Simulation summary

Calculations on Ba2As2O7 (Imma) with HSE06 hybrid DFT (remark: without LO-TO splitting) yield a top zone-centre optical mode of 835 cm⁻¹. With r2SCAN meta-GGA, we obtain for Rb2In2PbSn (#99) (+1.8% shear deformation between [001] and [110]) (remark: without LO-TO splitting) a top zone-centre optical mode of 137 cm⁻¹. Calculations on silver indium telluride (#160) with r2SCAN meta-GGA (remark: without LO-TO splitting) yield a top zone-centre optical mode of 186 cm⁻¹. When AgInTe2 (I-42d) is measured, the highest zone-centre phonon is 168 cm⁻¹ (far-infrared reflectivity). With DFT (PBEsol), we obtain for NaLiAu2F8 (#12) (biaxially strained by +2.4% in the (001) plane) (remark: without LO-TO splitting) a top zone-centre optical mode of 591 cm⁻¹. Calculations on V5Co (#123) with PET-OMat-S (machine-learned potential) (remark: without LO-TO splitting) yield a top zone-centre optical mode of 291 cm⁻¹. Calculations on NaLi2V3O6 (#8) (lattice fixed to that of NaLi2Nb3O6) with r2SCAN meta-GGA (remark: without LO-TO splitting) yield a top zone-centre optical mode of 641 cm⁻¹. Calculations on CuAu-I Ga0.5Al0.5As with DFT (PBEsol) (remark: without LO-TO splitting) yield a top zone-centre optical mode of 367 cm⁻¹. Calculations on kesterite CZGS (#82) (biaxially strained by -1.5% in the (110) plane) with DFT (PBEsol) (remark: without LO-TO splitting) yield a top zone-centre optical mode of 373 cm⁻¹. With SG4, we obtain for BaAuH3 (#160) (remark: without LO-TO splitting) a top zone-centre optical mode of 1597 cm⁻¹. Calculations on As2OSeS (#1) (ε_biax = -2.4% in the (010) plane, all other strains zero) with PET-MAD-S 1.6+D3(BJ) (machine-learned potential) (remark: without LO-TO splitting) yield a top zone-centre optical mode of 702 cm⁻¹. Calculations on CsNa2I3 (P-3m1) with r2SCAN meta-GGA (remark: without LO-TO splitting) yield a top zone-centre optical mode of 156 cm⁻¹. Calculations on MgY3C (#221) (uniaxial strain ∥ [110]: +3%, transverse dimensions constant) with HSE06 hybrid DFT (remark: without LO-TO splitting) yield a top zone-centre optical mode of 286 cm⁻¹. With DFT (PBEsol), we obtain for YZrZnCd (#139) (remark: without LO-TO splitting) a top zone-centre optical mode of 193 cm⁻¹. With PBEsol+D4+SOC, we obtain for B4PAsSb2 (#25) (remark: without LO-TO splitting) a top zone-centre optical mode of 706 cm⁻¹. Calculations on CrIrTe (#63) with HSE06+D3(BJ) (remark: without LO-TO splitting) yield a top zone-centre optical mode of 381 cm⁻¹. With HSE06 hybrid DFT, we obtain for BaMgIn3 (#119) (biaxially strained by -1% in the (001) plane) (remark: without LO-TO splitting) a top zone-centre optical mode of 196 cm⁻¹.